| Crystal | Symmetry | Case | Theory | Result | observed |
|---|---|---|---|---|---|
| InBN2 | Cm, no. 8 | - | TPSS | D(E) averaged from about 0.2 eV below to about 0.2 eV above EF 0.031 states/eV per atom | - |
| CuZnS2 | Pmc2_1, no. 26 | - | DFT-PBEsol | D(E) averaged from about 0.2 eV below to about 0.2 eV above EF 0.595 states/eV per atom | - |
| Sr2HfNbO6 | P4/mmm, no. 123 | - | DFT-PBEsol | D(E) averaged from about 0.2 eV below to about 0.2 eV above EF 0.256 states/eV per atom | - |
| KTiOSe | Pmm2 | -1.5% biaxial strain in the (100) plane | DFT-PBEsol | D(E) averaged from about 0.2 eV below to about 0.2 eV above EF 0.499 states/eV per atom; average Fermi velocity 1.852 10⁵ m/s; spin polarization near the Fermi level 95.31 %; maximum site-projected spin moment 0.565 Bohr magnetons; average in-plane stress (σxx + σyy)/2 (tensile > 0) -1.435 GPa | - |
| NbTi4N5 | R-3m, no. 166 | - | r2SCAN+SOC | D(E) averaged from about 0.2 eV below to about 0.2 eV above EF 0.430 states/eV per atom | - |
| Zr2InS3 | P-3m1, no. 164 | - | DFT (LDA) | D(E) averaged from about 0.2 eV below to about 0.2 eV above EF 0.479 states/eV per atom | - |
| RuPdGe | P4/nmm, no. 129 | - | AM05 | D(E) averaged from about 0.2 eV below to about 0.2 eV above EF 1.280 states/eV per atom; spin polarization near the Fermi level -1.26 %; maximum site-projected spin moment 0.286 Bohr magnetons | - |
| VWSSe3 | P3m1 | - | DFT (LDA) | D(E) averaged from about 0.2 eV below to about 0.2 eV above EF 0.431 states/eV per atom; spin polarization near the Fermi level -11.60 %; maximum site-projected spin moment 0.494 Bohr magnetons | - |
| hexagonal MnPtGa | P63/mmc | - | DFT-PBEsol | D(E) averaged from about 0.2 eV below to about 0.2 eV above EF 0.632 states/eV per atom; spin polarization near the Fermi level -31.88 %; maximum site-projected spin moment 3.456 Bohr magnetons | - |
| Zn3TlPAs2 | P-6m2 | - | SCAN | D(E) averaged from about 0.2 eV below to about 0.2 eV above EF 0.436 states/eV per atom | - |
| L12 ScPt3 | Pm-3m | - | DFT-PBE | D(E) averaged from about 0.2 eV below to about 0.2 eV above EF 0.662 states/eV per atom; average Fermi velocity 3.989 10⁵ m/s | - |
| LuNi5 | P6/mmm | -1.2% biaxial strain in the (11-20) plane | revPBE | D(E) averaged from about 0.2 eV below to about 0.2 eV above EF 1.035 states/eV per atom; spin polarization near the Fermi level -14.85 %; maximum site-projected spin moment 0.318 Bohr magnetons | - |
| NiCu3 | Cmmm, no. 65 | - | DFT-r2SCAN | D(E) averaged from about 0.2 eV below to about 0.2 eV above EF 0.479 states/eV per atom; average Fermi velocity 5.827 10⁵ m/s | - |
| B1 NbC | - | - | SCAN | D(E) averaged from about 0.2 eV below to about 0.2 eV above EF 0.359 states/eV per atom; average Fermi velocity 8.326 10⁵ m/s | - |
| Pd3Co2NiSi3 | Pm, no. 6 | - | vdW-DF-C09 | D(E) averaged from about 0.2 eV below to about 0.2 eV above EF 0.696 states/eV per atom; spin polarization near the Fermi level -20.02 %; maximum site-projected spin moment 0.422 Bohr magnetons | - |
| HfTaTi2Si4 | Pmm2 | - | RPBE | D(E) averaged from about 0.2 eV below to about 0.2 eV above EF 0.571 states/eV per atom | - |
| BaCoSO | Cmcm, no. 63 | +1% biaxial strain in the (100) plane | DFT-PBE | D(E) averaged from about 0.2 eV below to about 0.2 eV above EF 0.514 states/eV per atom; spin polarization near the Fermi level -94.62 %; maximum site-projected spin moment 2.216 Bohr magnetons; E_strain 1.449 meV/atom; average in-plane stress (σxx + σyy)/2 (tensile > 0) 1.251 GPa | unstrained BaCoSO (orthorhombic, BaZnSO type, Cmcm): ordered moment = 2.75 μB (for Co, neutron powder diffraction) |
| B2 TiRu | - | +1% uniaxial strain along [001] | DFT-PBEsol | D(E) averaged from about 0.2 eV below to about 0.2 eV above EF 0.268 states/eV per atom; average Fermi velocity 6.592 10⁵ m/s; E_strain 1.562 meV/atom; axial stress under uniaxial loading (tensile positive) 3.534 GPa | - |
| VSnS3Se | P3m1 | +3.6% shear strain between [11-20] and [1-100] | DFT-r2SCAN | D(E) averaged from about 0.2 eV below to about 0.2 eV above EF 0.208 states/eV per atom; spin polarization near the Fermi level 82.46 %; maximum site-projected spin moment 1.360 Bohr magnetons | - |
| WGe2 | I4/mmm, no. 139 | +1.5% uniaxial strain along [001] | DFT-PBEsol | D(E) averaged from about 0.2 eV below to about 0.2 eV above EF 0.310 states/eV per atom; average Fermi velocity 4.827 10⁵ m/s; E_strain 3.331 meV/atom; axial stress under uniaxial loading (tensile positive) 4.744 GPa | - |
| PtGe | F-43m, no. 216 | - | DFT-PBEsol | D(E) averaged from about 0.2 eV below to about 0.2 eV above EF 0.424 states/eV per atom; average Fermi velocity 9.451 10⁵ m/s; second-order elastic constant C11 114.7 GPa; second-order elastic constant C12 116.1 GPa; second-order elastic constant C44 -4.33 GPa | - |
| TiNbRu2 | P4/mmm | - | DFT-PBE | D(E) averaged from about 0.2 eV below to about 0.2 eV above EF 0.748 states/eV per atom; average Fermi velocity 3.540 10⁵ m/s | - |
| TaNbSe2Te2 | P3m1 | - | optB88-vdW | D(E) averaged from about 0.2 eV below to about 0.2 eV above EF 0.979 states/eV per atom | - |
| La2Ru2I | P6_3/mmc, no. 194 | - | DFT-PBE | D(E) averaged from about 0.2 eV below to about 0.2 eV above EF 1.031 states/eV per atom | - |